LiBSe2 (I-42d, #122) by HSE06 hybrid DFT → calculated least direct gap 2.83 eV
antifluorite K2O (Fm-3m, #225), (111) surface plane by r2SCAN meta-GGA → surface energy 0.24 J/m²
Ti3SnN (P4/mmm) by DFT (PBEsol) → formation energy -1.00 eV per atom
CrMgF6 (R-3, #148) by r2SCAN+U → volume 12.0 Å³ per atom [experiment: volume = 12.29 Å³/atom (diffraction)]
Ga4Ti5 (P63/mcm, #193) by DFT (PBEsol) → formation energy -0.48 eV per atom
Au2HgSiSe2S2 (C2, #5) by r2SCAN meta-GGA → density 7.32 g/cm³, energy above competing phases 139 meV/atom, cohesive energy 3.11 eV/atom
FeTiGe (P-62m, #189) by r2SCAN meta-GGA → net magnetic moment 0.00 μB per atom
MnCrSi2 (P21, #4), (10-1) surface plane by r2SCAN meta-GGA → surface energy 2.04 J/m²
Ni3Ca4C5 (C2/m, #12) by r2SCAN meta-GGA → volume 15.5 Å³ per atom
double perovskite UCaSr2O6 by r2SCAN meta-GGA → shear modulus 52 GPa, Young's modulus 134 GPa
Bi2(SeO3)2(SeO4) (C2/c) by HSE06 hybrid DFT → calculated least direct gap 5.20 eV, density 5.78 g/cm³, energy above competing phases -22 meV/atom
ordered CuBSe1.5S0.5 (C2, #5) by the RPA on the bulk modulus (on r2SCAN's orbitals) → bulk modulus by the RPA 103.4 GPa
YMoC2 (Pnma) by DFT (PBEsol) → formation energy -0.33 eV per atom
Os3Mn (P63/mmc, #194) by r2SCAN meta-GGA → shear modulus 184 GPa, Young's modulus 452 GPa
ordered Sn0.5Ge0.5O2 (Cmmm, #65) by DFT (PBEsol) → net magnetic moment 0.00 μB per atom
cotunnite-type BaF2 by r2SCAN meta-GGA → volume 17.9 Å³ per atom [experiment: BaF2 (Fm-3m): volume = 19.86 Å³/atom (diffraction)]
In4GeS4 (Pa-3, #205) by a photovoltaic cell's simulation (drift-diffusion, with HSE06's gap and AMSET on r2SCAN's bands) → cell efficiency under the laser at 405 nm 44.6 %, fill factor under the laser at 405 nm 88 %, short-circuit current per watt under the laser at 405 nm 323 mA/W, open-circuit voltage under the laser at 405 nm 1.57 V
SeS7 (P1) by r2SCAN+rVV10 → density 2.40 g/cm³, energy above competing phases 23 meV/atom, cohesive energy 2.98 eV/atom
B1 YS by r2SCAN meta-GGA → volume 21.1 Å³ per atom [experiment: volume = 20.65 Å³/atom (diffraction)]
Ba3SbBO3 (P63/mmc, #194) by HSE06 hybrid DFT → calculated band gap 2.38 eV
phenacite (Be2SiO4) by r2SCAN+rVV10 → bulk modulus 193 GPa [experiment: bulk modulus = 201 GPa (phenakite, single crystal, isothermal, single-crystal XRD compression)]
KCuO2 (Cmcm) by r2SCAN+U → shear modulus 19 GPa, Young's modulus 49 GPa
CdY3N (Pm-3m, #221) by r2SCAN meta-GGA → volume 22.4 Å³ per atom
CuGeAsSe (Pca21) by r2SCAN meta-GGA → volume 21.7 Å³ per atom